Formula; Space group; System; Functional; Remark; Result; lab value
SiS2; P42/nmc; -; DFT (LDA); -; volume 19.8 Å³ per atom; SiS2 (I-42d): volume = 21.34 Å³/atom (diffraction)
AuInBr₄; C2/m; -; PBE+D3(BJ); doubtful; hole mass (harmonic mean over directions) 1.549 m_e; -
NbMo₃Se₈; P6̄m2; -; DFT (LDA); doubtful: it includes the strain energy of another functional's geometry; energy of formation -0.75 eV per atom; -
NaLaTi2O6; I-42m; -2.4% biaxial strain in the (001) plane; DFT-PBEsol; -; strain normal to the (001) plane 1.811 %; -
SnPbSSe; -; two-dimensional (2D) nanosheet; GLLB-SC; -; mean electron mass 0.19 electron masses; -
NbMo₂ReS₈; P3m1; -; DFT (LDA); -; net moment 0.01 μB per atom; -
TaMoSe₂Te₂; P3m1; ε_biax = +1.2% in the (0001) plane; rev-vdW-DF2; -; strain normal to the (0001) plane -0.512 %; -
trigonal platinum dibismuthide; P31m; -; DFT-r2SCAN; -; calculated band gap 0.00 eV; band gap = 0 eV (trigonal layered, metallic, no gap)
TaWO₄; Cmmm; ε_biax = +1% in the (001) plane; WC; -; density of states within about 0.2 eV of the Fermi level 0.437 states/eV per atom; -
Ba₃SrO₂Br₄; Cm; -; MACE-MPA-0 (machine-learned potential); without LO-TO splitting; top optical phonon 416 cm⁻¹; -
V₄C₂AsCl; P6̄m2; at the lattice parameters of Co₄C₂AsCl; DFT-r2SCAN; -; "mean distance to the nearest neighbour 2.112 Å; mean distance from the V site to its 3 nearest neighbours 2.004 Å"; -
SrHfO₃ (strontium hafnium oxide); Cmcm; ε_[100] = -1%, uniaxial; DFT-PBE; -; "lattice constant a 8.097 Å; lattice constant b 8.283 Å; lattice constant c 8.238 Å; density 7.552 g/cm³; mean distance to the nearest neighbour 2.189 Å; shortest distance from O to its first shell of neighbours 2.074 Å"; unstrained SrHfO3 (orthorhombic perovskite, Pnma): density = 7.6 g/cm³